compound	symmetry	system	theory	remark	result	lab value
MnTeS2	R-3m, No. 166	-1% biaxial strain in the (0001) plane	DFT-PBEsol	-	mean density of states in a window of roughly ±0.2 eV centred on E_F 0.678 states/eV per atom; mean magnitude of the group velocity on the Fermi surface 4.034 10⁵ m/s; spin polarisation near the Fermi level -38.32 %; maximum spin magnetic moment on a single atom 2.035 μB; K_MCA (> 0 for an easy axis) -1.087 MJ/m³; orbital moment of the most magnetic element 0.013 μB	-
Ni2AuSn4	R-3m	at 2.5 GPa	DFT-PBEsol	-	average volume per atom 19.0 Å^3/atom	-
C14H14N4O6	P-1, No. 2	-1.5% uniaxial strain along [100]	HLE16	-	calculated minimum direct band gap 2.078 eV	-
N-Nb2O5	-	-1.2% biaxial strain in the (001) plane	DFT-HSE06	-	calculated minimum direct band gap 3.675 eV; energy relative to the unstrained structure 5.448 meV atom⁻¹; mean in-plane stress (negative in compression) -5.242 GPa	unstrained Nb2O5 (orthorhombic, Pbam): band gap 3.5 eV
CoIr2W	Cmcm, No. 63	-	SG4	-	mean density of states in a window of roughly ±0.2 eV centred on E_F 0.829 states/eV per atom	-
Ta3Ba4LiO12	Im-3m, No. 229	-	mBJ	-	electron effective mass m* 0.94 mₑ	-
Li4AlGa3O8	P1	-	GW (G0W0@HSE06)	-	calculated minimum direct band gap 6.770 eV	-
AuPd2V	P4/mmm, No. 123	-	RPA@r²SCAN	-	E_f -0.23 eV/atom	-
GaInNSb	P3m1, No. 156	at 12 GPa	MACE-MPA-0 (machine-learned potential)	-	average volume per atom 17.8 Å^3/atom	-
TaGe	Cmmm, No. 65	-	DFT (LDA)	-	mean density of states in a window of roughly ±0.4 eV centred on E_F 0.797 states/eV per atom	-
SiSb4Se7	P-3m1	-	PBE0-1/3+SOC	-	calculated E_gap 0.78 eV	-
HgBaGe	P6_3/mmc, No. 194	-	PBEsol+D3(BJ)	doubtful: it includes the strain energy of another functional's geometry	E_f -0.57 eV/atom	-
alpha-Co	P6_3/mmc, No. 194	-	SevenNet-0 (machine-learned potential)	-	G_VRH 65.33 GPa; isotropic Young's modulus in the Voigt–Reuss–Hill (VRH) scheme 152.8 GPa; elastic constant C11 162.0 GPa; elastic constant C12 62.40 GPa; elastic constant C13 8.82 GPa; elastic constant C33 209.1 GPa	shear modulus 75 GPa, Young's modulus 211 GPa (modulus in tension), C11 319.5 GPa (hcp), C12 165 GPa (single crystal, 300 K), C13 102.7 GPa, C33 358 GPa (hexagonal, 298 K)
Al3InBN5	R3m, No. 160	-	HSEsol	-	calculated minimum direct band gap 2.298 eV	-
YLuSi2	Amm2	-	r²SCAN+D3(BJ)	-	E_f -0.92 eV/atom	-
Zr3Hf2N4	P-3m1, No. 164	-	TPSS	-	average volume per atom 13.2 Å^3/atom	-
Zr2As2Te	Immm, No. 71	-	DFT-HSE06	-	calculated E_gap 0.00 eV	-
AgMg3Ca4Sr4	P1, No. 1	at 1 GPa	DFT-PBEsol	doubtful: the cells may differ in a second way, such as a distortion that only some of them made, so their differences needn't come from the stated change	average volume per atom 34.8 Å^3/atom	-
BaGd2Se3	P-3m1	-	LDA+U	not the ground state	net magnetic moment μ 2.38 μB per atom	-
NiScO3	R3c, No. 161	-	DFT (LDA)	-	mean density of states in a window of roughly ±0.2 eV centred on E_F 0.471 states/eV per atom; spin polarisation near the Fermi level -11.51 %; maximum spin magnetic moment on a single atom 0.386 μB	-
PtCsO6I	P312, No. 149	-	DFT-PBEsol	-	E_f -0.87 eV/atom	-
Co4CaSrN4	I422, No. 97	-	r²SCAN+rVV10	-	E_f -0.35 eV/atom	-
Ni4Ru5Nb3	Pmmm, No. 47	-	DFT-HSE06	-	average volume per atom 13.2 Å^3/atom	-
Au3Zr	Pmmn, No. 59	+3% biaxial strain in the (010) plane, other dimensions held	DFT-r2SCAN	-	mean NN distance 2.924 angstrom; smallest first-neighbour distance of gold 2.918 angstrom; longest Au bond length in the first coordination shell 3.102 angstrom	-
Al2Cu3Ti	P6_3/mmc, No. 194	-	WC	-	mean density of states in a window of roughly ±0.4 eV centred on E_F 0.469 states/eV per atom	-
corundum-type V2O3	R-3c	+0.5% biaxial strain in the (11-20) plane	DFT-r2SCAN	-	R at 589 nm 12.56 %; real part of the complex refractive index at 589 nm 1.781; extinction coefficient k at 589 nm 0.643; real part of the complex refractive index at 193 nm 2.682; extinction coefficient k at 193 nm 1.118	-
TiCuB	R-3m	-	DFT-PBEsol	-	E_f -0.45 eV/atom	-
AlFe3SiGe	P4mm, No. 99	-	DFT-PBEsol	-	mean density of states in a window of roughly ±0.4 eV centred on E_F 0.708 states/eV per atom; energy relative to the ordered P4/mmm structure -6.131 meV atom⁻¹	-
InAgAuNi	F-43m, No. 216	-	MACE-MPA-0 (machine-learned potential)	without LO-TO splitting	maximum zone-center phonon frequency (no LO-TO splitting) 153 cm⁻¹	-
Al4Ge4Te3S	Pm, No. 6	-	r²SCAN+rVV10	-	calculated minimum direct band gap 1.023 eV	-
SrCu2O3	Pmmn	-3% uniaxial strain along [001], other dimensions held	DFT-PBEsol	-	mean density of states in a window of roughly ±0.4 eV centred on E_F 0.304 states/eV per atom; energy relative to the unstrained structure 4.466 meV atom⁻¹; tension-positive uniaxial stress -3.366 GPa	-
BaSbAsO6	P-31m, No. 162	-	MACE-MPA-0 (machine-learned potential)	without LO-TO splitting	maximum zone-center phonon frequency (no LO-TO splitting) 684 cm⁻¹	-